With HSE06, we obtain for Ba1 S4 Sr3 [P4/mmm, no. 123] a calculated smallest direct gap of 3.289 eV. Calculations on Ti2O [Cmcm] with HSE06 yield a density of states within about 0.2 eV of the Fermi energy of 0.235 states/eV per atom. Calculations on Co3 Fe2 Mn1 [P2/m, no. 10] with optB88-vdW yield a density of states within about 0.2 eV of the Fermi energy of 1.482 states/eV per atom, a degree of spin polarisation around E_F of 30.68 % and a maximum spin magnetic moment on a single atom of 1.611 μB. With MACE-MPA-0 (machine-learned potential), we obtain for Al4 As4 Hg1 S1 [R3m, no. 160] a c44 of 25.10 GPa, a ν_H of 0.326, a longitudinal sound speed in the polycrystalline material of 4.986 km/s, a polycrystalline shear wave velocity of 2.536 km/s and an elastic-constant Debye temperature T_D of 293.2 K. With PBEsol, we obtain for Mg1 N1 V3 [Pm-3m, no. 221] (remark: without LO-TO splitting) an ω_max(Γ) of 687 cm-1. Calculations on CaLaPdZn [Amm2] with r2SCAN yield an electron-phonon resistivity at 300 K of 66.4 μΩ cm. Calculations on rock-salt SnTe [Fm-3m] (+3% uniaxial strain along [110], other dimensions held) with HSE06 yield a calculated smallest direct gap of 0.335 eV, an E_strained − E_unstrained of 12.15 meV atom⁻¹ and a uniaxial stress (tension positive) of 3.189 GPa. When unstrained SnTe (NaCl type, Fm-3m) is measured, the band gap is 0.18 eV (at L). With r²SCAN+D3(BJ), we obtain for Hf1 Pt2 Se5 Te1 [P3m1, no. 156] (-0.8% (0001) biaxial strain) an average volume per atom of 23.6 A^3/atom. Calculations on Br2 Cl2 Li2 Zn1 [Cmm2, no. 35] with PET-OMAD-S+D3(BJ) (machine-learned potential) yield a bulk modulus B_0 of 20 GPa. Calculations on Ag1 La1 O2 [R-3m, no. 166] with PBEsol (remark: without LO-TO splitting) yield an ω_max(Γ) of 580 cm-1. Calculations on Ag1 Ba1 Pd1 Sr1 [F-43m, no. 216] with PBEsol yield a c44 of 14.30 GPa, a direction-averaged Drude plasma frequency of 4.201 eV, a directionally averaged resistivity–mean free path product of 17.00 10⁻¹⁶ Ω m², a ν_H of 0.320, a longitudinal sound speed in the polycrystalline material of 2.954 km/s and a polycrystalline shear wave velocity of 1.521 km/s. Calculations on As5 Hg4 P3 [P1, no. 1] with HSE06 yield a formation enthalpy of 0.00 eV atom⁻¹. With SCAN0, we obtain for Ag1 Li1 S1 [F-43m, no. 216] an average volume per atom of 17.5 A^3/atom. With MS-PBEl, we obtain for indium antimonate [Cmcm, no. 63] a formation enthalpy of -1.24 eV atom⁻¹. With AK13, we obtain for BN [Fmm2] (at 0.5 GPa) a calculated smallest direct gap of 5.337 eV. As measured, BN (hexagonal layered, P63/mmc) has a smallest direct gap of 6.36 eV (film, 300 K, photocurrent excitation spectroscopy). Calculations on Ba1 F1 Mg1 Sb1 [P4/nmm, no. 129] with r2SCAN yield a c33 of 50.61 GPa, a c44 of 29.62 GPa, a ν_H of 0.250, a longitudinal sound speed in the polycrystalline material of 3.985 km/s, a polycrystalline shear wave velocity of 2.302 km/s and an elastic-constant Debye temperature T_D of 256.7 K.